Calculated properties

| formula | space group | case | theory | remark | calculated band gap [eV] | measured |
|---|---|---|---|---|---|---|
| SnBi₄S₇ | P3̄m1, #164 | -1.2% uniaxial strain along [11-20] | HSE06 | - | 1.10 | - |
| MnSnF₆ | P1̄, #2 | - | HSE06 | - | 4.10 | - |
| MgZn₂S₃ | P3̄m1, #164 | - | HSE06 | - | 1.64 | - |
| ScAl₂ | P6₃/mmc, #194 | - | HSEsol+SOC | - | 0.00 | ScAl2 (C15 (Cu2Mg type), Fd-3m): band gap = 0 eV (a metal, no gap) |
| clausthalite (lead selenide) | - | - | HSE06 | - | 0.71 | band gap = 0.27 eV (powder, diffuse reflectance) |
| Ag₂InBS₄ | I4̄, #82 | - | evGW0@PBEsol | - | 1.92 | - |
| PbClI | P3m1, #156 | on the lattice of CaClI | r2SCANh | - | 3.48 | - |
| ordered VGe₀.₂₅Sn₀.₇₅ | P4̄3m, #215 | - | HSE06 | not the ground state | 0.00 | - |